Simulation summary

1. HfInIr₂ (space group I4/mmm, no. 139): HISS volume 16.6 Å3/atom
2. MoPt2Ni (space group P4/mmm): DFT-PBEsol volume 13.8 Å3/atom
3. Cl₆NbRb (space group R3̄, no. 148), at 8 GPa: DFT-PBEsol volume 21.0 Å3/atom
4. Co₃GeIn₂ (space group Cmmm, no. 65): r2SCAN+rVV10 volume 13.7 Å3/atom
5. B₂Bi₅Ga₂In (space group R3m, no. 160): r2SCAN+SOC volume 28.9 Å3/atom
6. Hf3Sn (space group Pm-3n): SCAN+rVV10 volume 20.9 Å3/atom
7. CsLiS (space group R-3m): DFT-PBEsol volume 30.2 Å3/atom
8. iridium (space group R3̄m, no. 166): GFN1-xTB (tight binding) volume 15.4 Å3/atom [measured: Ir (Fm-3m): volume 14.15 Å³/atom (diffraction)]
9. Y2ScInN4 (space group Cmmm), at 2.5 GPa: PET-MAD-S 1.6 (machine-learned potential) volume 13.3 Å3/atom
10. Sn2GePb9 (space group P3m1): DFT-HSE06 volume 38.8 Å3/atom
11. lithium thioantimonate (space group P4̄3m, no. 215), under biaxial strain of -0.5% in the (001) plane: MACE-MPA-0 (machine-learned potential) volume 22.3 Å3/atom
12. FeGa₂ (space group Pmmm, no. 47): HISS volume 16.5 Å3/atom
13. LaTi2SnC (space group P4/mmm): DFT-r2SCAN volume 20.3 Å3/atom
14. Cu₂Na₂Te₄Ti (space group C2/m, no. 12): MACE-MPA-0 (machine-learned potential) volume 24.9 Å3/atom
15. Ti2CN (space group P3m1): N12 volume 9.4 Å3/atom
16. BaCu₃O₄ (space group Cmmm, no. 65), under biaxial strain of +1% in the (010) plane: DFT-PBEsol volume 14.9 Å3/atom [measured: unstrained BaCu3O4 (Cmmm): volume 14.97 Å³/atom (diffraction)]